Calculated properties

## Al (Im-3m)
MEAM (force field) results
structural energy difference ΔE relative to the hcp phase: 88.81 meV atom⁻¹

## ZB InP
DFT-LDA results
Voigt–Reuss–Hill shear modulus: 34.40 GPa
E_VRH: 88.99 GPa
elastic stiffness c11: 101.5 GPa
elastic stiffness c12: 56.96 GPa
elastic stiffness c44: 46.07 GPa
expt.: shear modulus = 33 GPa, Young's modulus = 86 GPa, C11 = 102.2 GPa (zinc-blende, single crystal, 298 K, average of three measurements, ultrasound velocity), C12 = 56.1 GPa, C44 = 46 GPa

## hexagonal diamond Si (#194)
GFN1-xTB (tight binding) results
elastic stiffness c44: 34.58 GPa
Poisson's ratio (Voigt–Reuss–Hill average): 0.271
estimated Vickers hardness (empirical correlation): 6.753 GPa
vL (polycrystal): 8.204 km/s
shear sound speed (polycrystalline): 4.596 km/s
Debye temperature derived from elastic moduli: 543.3 K
expt.: Si (Fd-3m): microindentation hardness = 1150 kgf/mm², longitudinal speed of sound = 9.1 km/s, Debye temperature = 630 K; Si (cubic, Fd-3m): transverse speed of sound = 5.3 km/s; Si (diamond, Fd-3m): Poisson's ratio = 0.22 (single crystal)

## AlBN2 (Pmc21)
DFT (PBEsol) results
maximum distance from Al to its first-shell neighbors: 1.891 Å

## ZrSiGeO₆ (#3)
DFT-LDA results
formation energy from the elements: -2.81 eV per atom

## GeBi₂Sb₂Se₇ (#156), +1.5% shear strain between [1-100] and [0001]
rev-vdW-DF2 results
mean nearest-neighbour distance: 2.851 Å
smallest first-neighbour distance of antimony: 2.815 Å
maximum distance from Sb to its first-shell neighbors: 3.025 Å

## CoIrRuNb (#47)
r2SCAN meta-GGA results
formation energy from the elements: -0.30 eV per atom

## Zn₆MgO₇ (#8)
SevenNet-0 (machine-learned potential) results
formation energy from the elements: -1.64 eV per atom

## LaZnKH₆ (#156), +1.5% shear strain between [0001] and [1-100]
PBE0@PBE results
computed band gap: 3.54 eV

## rutile HfO2 (P42/mnm)
SevenNet-0 (machine-learned potential) results
elastic stiffness c44: 90.90 GPa
Poisson's ratio (Voigt–Reuss–Hill average): 0.293
vL (polycrystal): 5.905 km/s
shear sound speed (polycrystalline): 3.197 km/s
Debye temperature derived from elastic moduli: 455.1 K
expt.: HfO2 (P21/c): Debye temperature = 484 K (polycrystal, from elastic constants, from sonic-resonance elastic moduli); HfO2 (phase not stated): Poisson's ratio = 0.25 (bulk value)

## Sn₂CuNi (#164)
DFT (PBE) results
remark: doubtful: it includes the strain energy of another functional's geometry
formation energy from the elements: -0.12 eV per atom

## CdPbF₄ (#123), +1.5% uniaxial strain along [110]
HSE06@PBE results
computed band gap: 4.34 eV

## AlInPAs (#156), +1.5% uniaxial strain along [11-20]
PET-MAD-S 1.6 (machine-learned potential) results
remark: without LO-TO splitting
highest phonon wavenumber at q = 0 (without LO–TO splitting): 370 cm-1

## 27R-SiC, -1% biaxial strain in the (0001) plane
GFN1-xTB (tight binding) results
direction-averaged hole mass mh (harmonic mean): 1.089 m_0
expt.: SiC (6H, P63mc): hole mass = 1 m_e (p-type, Hall measurements)

## As₂Si₃O₉ (#176)
MACE-MPA-0+D3(BJ) (machine-learned potential) results
bulk modulus: 36 GPa

## MoSSe (#187), -1.5% uniaxial strain along [11-20]
DFT (PBE) results
direction-averaged hole mass mh (harmonic mean): 0.818 m_0

## In₂PAs (#166)
GFN1-xTB (tight binding) results
atomic volume: 19.6 A^3/atom

## AlScN₂ (#123)
DFT (PBEsol) results
formation energy from the elements: -1.82 eV per atom

## hcp Co, -1% biaxial strain in the (0001) plane
MEAM (force field) results
atomic volume: 10.9 A^3/atom
expt.: unstrained Co (P63/mmc): volume = 11.08 Å³/atom (diffraction)

## ferroelectric LiNbO3 (R3c), +0.8% uniaxial strain along [11-20]
DFT (PBE) results
a: 5.192 Å
c lattice constant: 13.99 Å
crystal density: 4.487 g/cc
mean nearest-neighbour distance: 1.924 Å
smallest first-neighbour distance of niobium: 1.880 Å
maximum distance from Nb to its first-shell neighbors: 1.893 Å
expt.: unstrained LiNbO3 (R3c): a = 5.148, c = 13.863 Å (hexagonal axes), density = 4644 kg/m³ (single crystal, 277 K)

## β-GaS (P63/mmc), +1.6% biaxial strain in the (0001) plane
HSE06@PBE results
computed band gap: 2.12 eV
expt.: unstrained GaS (P63/mmc): band gap = 2.5 eV

## AlGaIn₃As₅ (#160)
DFT (PBEsol) results
atomic volume: 26.0 A^3/atom

## V₄P (#221)
DFT (PBE) results
remark: doubtful
atomic volume: 15.9 A^3/atom

## GeSi2N4 (R3m), +1.5% uniaxial strain along [0001]
DFT (PBE) results
strain energy: 3.875 meV atom⁻¹
stress along the uniaxial loading direction (positive for tension): 9.070 GPa